Q: What does MACE-MPA-0 (machine-learned potential) give for a 2D form of iridium oxide (in-plane εxx = εyy = +2%) (remark: without LO-TO splitting)?
A: The highest-frequency Γ mode without LO–TO splitting is 482 cm^-1.

Q: What does PET-OMat-S (machine-learned potential) give for Heusler MnNi2Ge in Fm-3m (remark: without LO-TO splitting)?
A: The highest-frequency Γ mode without LO–TO splitting is 241 cm^-1.

Q: What does PBE0 give for Pb2SeTe in P3m1?
A: The calculated smallest direct gap is 2.167 eV.
As measured, PbSe0.5Te0.5 (alloy, Fm-3m) has a band gap of 0.3 eV (300 K, optical gap).

Task: estimate the DFT (PBE) result for silver plumbite in C2/c ((001) biaxial strain, ε = -1.5%).
Answer: CBM effective mass 0.54 m0